[PET-OMat-S (machine-learned potential)] Ba1 Ca1 Cd1 P2 (Cmc2_1): Hill shear modulus = 28.54 GPa, Young's modulus (Voigt–Reuss–Hill average) = 70.47 GPa, Poisson's ratio (Voigt–Reuss–Hill average) = 0.235, longitudinal wave velocity of the polycrystalline aggregate = 4.365 km/s, transverse sound velocity v_t of the polycrystalline aggregate = 2.570 km/s, Debye temperature from elastic constants = 282.5 K
[SevenNet-0 (machine-learned potential)] Mn2 Pd6 Ru1 (Fmmm): Hill shear modulus = 33.93 GPa, Young's modulus (Voigt–Reuss–Hill average) = 90.73 GPa, Poisson's ratio (Voigt–Reuss–Hill average) = 0.337, longitudinal wave velocity of the polycrystalline aggregate = 3.537 km/s, transverse sound velocity v_t of the polycrystalline aggregate = 1.753 km/s, Debye temperature from elastic constants = 241.9 K
[PET-MAD-S 1.6 (machine-learned potential)] Sc5InN6 (P4/mmm): Hill shear modulus = 149.1 GPa, Young's modulus (Voigt–Reuss–Hill average) = 356.3 GPa, elastic modulus C11 = 408.9 GPa, elastic modulus C12 = 73.84 GPa, elastic modulus C13 = 106.1 GPa, elastic modulus C33 = 361.4 GPa
[EAM (force field)] Co3 Cu1 Ni3 (Cm): Hill shear modulus = 72.78 GPa, Young's modulus (Voigt–Reuss–Hill average) = 191.3 GPa, Poisson's ratio (Voigt–Reuss–Hill average) = 0.314, longitudinal wave velocity of the polycrystalline aggregate = 5.503 km/s, transverse sound velocity v_t of the polycrystalline aggregate = 2.864 km/s, Debye temperature from elastic constants = 427.3 K
[SevenNet-0 (machine-learned potential)] neptunium trifluoride (NpF3) (P6_3/mmc): Hill shear modulus = 18.18 GPa, Young's modulus (Voigt–Reuss–Hill average) = 51.81 GPa, elastic modulus C11 = 132.1 GPa, elastic modulus C12 = 121.5 GPa, elastic modulus C13 = 68.35 GPa, elastic modulus C33 = 258.7 GPa
[SevenNet-l3i5 (machine-learned potential)] inverse spinel magnesium ferrite (Imma): Hill shear modulus = 68.00 GPa, Young's modulus (Voigt–Reuss–Hill average) = 173.7 GPa, Poisson's ratio (Voigt–Reuss–Hill average) = 0.277, longitudinal wave velocity of the polycrystalline aggregate = 7.147 km/s, transverse sound velocity v_t of the polycrystalline aggregate = 3.968 km/s, Debye temperature from elastic constants = 591.9 K; vs experimental value: MgFe2O4 (alloy, Fd-3m): shear modulus = 80.1 GPa (ultrasonics at 300 MPa)
[PET-MAD-S 1.6 (machine-learned potential)] Cs3RbK2P2 (P3m1): Hill shear modulus = 6.69 GPa, Young's modulus (Voigt–Reuss–Hill average) = 17.29 GPa, elastic modulus C11 = 24.42 GPa, elastic modulus C12 = 12.21 GPa, elastic modulus C13 = 7.78 GPa, elastic modulus C33 = 21.92 GPa
[HSE06] Cl1 O6 Sr1 Tl1 (P312): Hill shear modulus = 36.07 GPa, Young's modulus (Voigt–Reuss–Hill average) = 95.70 GPa, elastic modulus C11 = 197.6 GPa, elastic modulus C12 = 124.2 GPa, elastic modulus C13 = 41.76 GPa, elastic modulus C33 = 103.5 GPa
[PET-OMat-S (machine-learned potential)] B2 Ta3 (P4/mbm): Hill shear modulus = 172.3 GPa, Young's modulus (Voigt–Reuss–Hill average) = 424.3 GPa, elastic modulus C11 = 509.4 GPa, elastic modulus C12 = 129.2 GPa, elastic modulus C13 = 159.0 GPa, elastic modulus C33 = 452.1 GPa
[EAM (force field)] Co1 Pd2 Pt1 (I-4m2): Hill shear modulus = 69.24 GPa, Young's modulus (Voigt–Reuss–Hill average) = 190.1 GPa, elastic modulus C11 = 301.9 GPa, elastic modulus C12 = 222.0 GPa, elastic modulus C13 = 222.1 GPa, elastic modulus C33 = 308.3 GPa
[PBEsol+D3(BJ)] ordered Mg0.5Cd0.5S (P-4m2): Hill shear modulus = 16.29 GPa, Young's modulus (Voigt–Reuss–Hill average) = 44.96 GPa, elastic modulus C11 = 90.79 GPa, elastic modulus C12 = 42.64 GPa, elastic modulus C13 = 56.39 GPa
[PET-OMat-S (machine-learned potential)] FeTi2Si2 (Immm): Hill shear modulus = 89.14 GPa, Young's modulus (Voigt–Reuss–Hill average) = 226.0 GPa, Poisson's ratio (Voigt–Reuss–Hill average) = 0.268, longitudinal wave velocity of the polycrystalline aggregate = 7.540 km/s, transverse sound velocity v_t of the polycrystalline aggregate = 4.247 km/s, Debye temperature from elastic constants = 584.2 K
[PET-OMat-S (machine-learned potential)] Ti2RuNi2Pt5 (P4/mmm): Hill shear modulus = 88.22 GPa, Young's modulus (Voigt–Reuss–Hill average) = 232.0 GPa, elastic modulus C11 = 327.1 GPa, elastic modulus C12 = 138.9 GPa, elastic modulus C13 = 158.9 GPa, elastic modulus C33 = 309.8 GPa
[PET-OMat-S (machine-learned potential)] Ag5 Ti2 (I4/mmm): Hill shear modulus = 27.20 GPa, Young's modulus (Voigt–Reuss–Hill average) = 74.23 GPa, elastic modulus C11 = 147.5 GPa, elastic modulus C12 = 40.19 GPa, elastic modulus C13 = 85.59 GPa, elastic modulus C33 = 103.2 GPa
[PET-OMat-S (machine-learned potential)] Ag2 In3 Zn3 (R32), with the lattice vectors of Ag2Zn3Al3: Hill shear modulus = 44.75 GPa, Young's modulus (Voigt–Reuss–Hill average) = 121.7 GPa, elastic modulus C11 = 201.1 GPa, elastic modulus C12 = 115.4 GPa, elastic modulus C13 = 119.2 GPa, elastic modulus C33 = 191.7 GPa
[PET-OMat-S (machine-learned potential)] Hf1 Nb2 Ta6 (P-3m1): Hill shear modulus = 31.33 GPa, Young's modulus (Voigt–Reuss–Hill average) = 88.35 GPa, elastic modulus C11 = 204.0 GPa, elastic modulus C12 = 147.7 GPa, elastic modulus C13 = 142.2 GPa, elastic modulus C33 = 201.8 GPa
[SevenNet-l3i5 (machine-learned potential)] ordered CuIn0.5Ga0.5SeTe (C2): Hill shear modulus = 19.53 GPa, Young's modulus (Voigt–Reuss–Hill average) = 52.07 GPa, Poisson's ratio (Voigt–Reuss–Hill average) = 0.333, longitudinal wave velocity of the polycrystalline aggregate = 3.719 km/s, transverse sound velocity v_t of the polycrystalline aggregate = 1.862 km/s, Debye temperature from elastic constants = 208.1 K
[PET-MAD-S 1.6 (machine-learned potential)] BaAg2AlTe4 (I-42m): Hill shear modulus = 13.83 GPa, Young's modulus (Voigt–Reuss–Hill average) = 36.75 GPa, elastic modulus C11 = 70.19 GPa, elastic modulus C12 = 41.16 GPa, elastic modulus C13 = 22.79 GPa, elastic modulus C33 = 36.72 GPa
[PET-MAD-S 1.6 (machine-learned potential)] ordered Hg0.6Zn0.4S (R3m): Hill shear modulus = 18.97 GPa, Young's modulus (Voigt–Reuss–Hill average) = 51.58 GPa, elastic modulus C11 = 85.69 GPa, elastic modulus C12 = 45.27 GPa, elastic modulus C13 = 44.25 GPa, elastic modulus C33 = 116.9 GPa
[MACE-MPA-0 (machine-learned potential)] Al2 Hf2 Ni3 Pd1 (P3m1): Hill shear modulus = 66.06 GPa, Young's modulus (Voigt–Reuss–Hill average) = 174.0 GPa, elastic modulus C11 = 242.4 GPa, elastic modulus C12 = 111.6 GPa, elastic modulus C13 = 106.6 GPa, elastic modulus C33 = 293.3 GPa
[PET-OMAD-S (machine-learned potential)] Sb4 Ta3 (I4/mmm): Hill shear modulus = 56.61 GPa, Young's modulus (Voigt–Reuss–Hill average) = 145.9 GPa, elastic modulus C11 = 186.7 GPa, elastic modulus C12 = 125.3 GPa, elastic modulus C13 = 80.10 GPa, elastic modulus C33 = 132.1 GPa
[MACE-MPA-0 (machine-learned potential)] NaGaGeO4 (I-4): Hill shear modulus = 24.78 GPa, Young's modulus (Voigt–Reuss–Hill average) = 63.33 GPa, elastic modulus C11 = 88.78 GPa, elastic modulus C12 = 26.89 GPa, elastic modulus C13 = 37.85 GPa, elastic modulus C33 = 53.28 GPa
[PET-OMat-S (machine-learned potential)] Y2NiPdSn (Imm2): Hill shear modulus = 27.39 GPa, Young's modulus (Voigt–Reuss–Hill average) = 74.49 GPa, Poisson's ratio (Voigt–Reuss–Hill average) = 0.360, longitudinal wave velocity of the polycrystalline aggregate = 4.154 km/s, transverse sound velocity v_t of the polycrystalline aggregate = 1.945 km/s, Debye temperature from elastic constants = 235.6 K
[PET-OMat-S (machine-learned potential)] ordered Mg0.25Cd0.75S0.5Se0.5 (R3m): Hill shear modulus = 16.86 GPa, Young's modulus (Voigt–Reuss–Hill average) = 45.34 GPa, elastic modulus C11 = 75.79 GPa, elastic modulus C12 = 37.14 GPa, elastic modulus C13 = 32.74 GPa, elastic modulus C33 = 80.75 GPa
[MACE-MPA-0 (machine-learned potential)] Au1 Cd2 In2 Ir1 (P4/mmm): Hill shear modulus = 14.37 GPa, Young's modulus (Voigt–Reuss–Hill average) = 40.09 GPa, elastic modulus C11 = 87.37 GPa, elastic modulus C12 = 54.62 GPa, elastic modulus C13 = 54.00 GPa, elastic modulus C33 = 75.92 GPa
[vdW-DF3-opt2] Br6 Ca2 Pb1 (P-31m): Hill shear modulus = 8.25 GPa, Young's modulus (Voigt–Reuss–Hill average) = 21.15 GPa, elastic modulus C11 = 37.92 GPa, elastic modulus C12 = 11.18 GPa, elastic modulus C13 = 9.30 GPa
[PET-OMAD-S (machine-learned potential)] Pt5Zn3 (Pbam): Hill shear modulus = 63.08 GPa, Young's modulus (Voigt–Reuss–Hill average) = 171.6 GPa, Poisson's ratio (Voigt–Reuss–Hill average) = 0.360, longitudinal wave velocity of the polycrystalline aggregate = 4.111 km/s, transverse sound velocity v_t of the polycrystalline aggregate = 1.922 km/s, Debye temperature from elastic constants = 265.8 K
[SevenNet-l3i5 (machine-learned potential)] Cd4 Ge1 Te5 (R-3m): Hill shear modulus = 19.39 GPa, Young's modulus (Voigt–Reuss–Hill average) = 51.27 GPa, elastic modulus C11 = 74.10 GPa, elastic modulus C12 = 34.12 GPa, elastic modulus C13 = 36.13 GPa, elastic modulus C33 = 70.88 GPa
[PET-OMAD-S (machine-learned potential)] ordered GaAs0.75Sb0.25 (P-43m): Hill shear modulus = 35.43 GPa, Young's modulus (Voigt–Reuss–Hill average) = 88.81 GPa, elastic modulus C11 = 92.02 GPa, elastic modulus C12 = 44.03 GPa, elastic modulus C44 = 46.00 GPa, Poisson's ratio (Voigt–Reuss–Hill average) = 0.253
[r2SCAN] gallium(III) telluride (Ga2Te3) (Imm2): Hill shear modulus = 17.07 GPa, Young's modulus (Voigt–Reuss–Hill average) = 42.02 GPa, Poisson's ratio (Voigt–Reuss–Hill average) = 0.231, longitudinal wave velocity of the polycrystalline aggregate = 3.010 km/s, transverse sound velocity v_t of the polycrystalline aggregate = 1.781 km/s
[PET-OMAD-S (machine-learned potential)] Mo2 Nb3 Ta2 (R-3m), with the lattice vectors of Nb3Ru2Mo2: Hill shear modulus = 63.84 GPa, Young's modulus (Voigt–Reuss–Hill average) = 176.5 GPa, elastic modulus C11 = 332.2 GPa, elastic modulus C12 = 209.7 GPa, elastic modulus C13 = 213.1 GPa, elastic modulus C33 = 315.9 GPa
[MACE-MPA-0 (machine-learned potential)] Ag2 Al3 Fe1 Ga3 (P-62m): Hill shear modulus = 21.05 GPa, Young's modulus (Voigt–Reuss–Hill average) = 58.07 GPa, elastic modulus C11 = 120.6 GPa, elastic modulus C12 = 80.82 GPa, elastic modulus C13 = 57.62 GPa, elastic modulus C33 = 100.0 GPa